vdW-DF-C09 run on carbon (C) (R-3m), ultrathin sheet, 4 layers finished: E_vac − EF = 4.60 eV; vs experiment: C (graphene, P63/mmc): work function = 4.39 eV (monolayer, threshold X-PEEM)
PBEsol run on ordered Mg0.5Cd0.5, (110) slab, about 8 Å thick, with Ca for the outermost Cd finished: E_vac − EF = 2.54 eV